SnCdCuAgSeS3 [P1], biaxial ε∥ = -3%, (010) plane by HISS -> calculated band gap 1.7 eV
Zn4RhSc [F-43m], under uniaxial strain of -1.2% in the [001] direction by DFT (PBEsol) -> calculated band gap 0.4 eV
hexagonal BaBr2 [P-62m], -3% uniaxial strain along [1-100] by hybrid DFT (HSE06) -> calculated band gap 5.0 eV
PbThRb2SeS3 [Pm] by hybrid DFT (HSE06) -> calculated band gap 2.6 eV
1T-HfSe2 [P-3m1], +3.6% shear strain between [1-100] and [11-20] by rev-vdW-DF2 (remark: doubtful: two programs disagree under rev-vdW-DF2) -> calculated band gap 0.3 eV [experiment: unstrained HfSe2 (1T octahedral layered, P-3m1): band gap = 1.13 eV]
Fe5As [Cmmm] by hybrid DFT (HSE06) (remark: doubtful: it relaxed to a cell whose proportions differ from the given one's by over 8%) -> calculated band gap 0.0 eV
CdSiN2 [I-42d], biaxial ε∥ = -2.4%, (001) plane by hybrid DFT (HSE06) -> calculated band gap 3.1 eV
MgAs2 [I4122], at 1 GPa by DFT (r2SCAN) -> calculated band gap 1.2 eV
FeCoNi2 [P4/mmm], -2% biaxial strain in the (001) plane by hybrid DFT (HSE06) -> calculated band gap 0.0 eV
Y2CaF8 [C2/m] by SCAN+rVV10 (remark: doubtful: it relaxed to a cell whose proportions differ from the given one's by over 8%) -> calculated band gap 7.6 eV
barium hexafluorostannate [Fm-3m], biaxial ε∥ = +1.6%, (001) plane by SCAN -> calculated band gap 6.6 eV
Zn2CdBeS4 [Cm] by DD-RSH-CAM -> calculated band gap 3.8 eV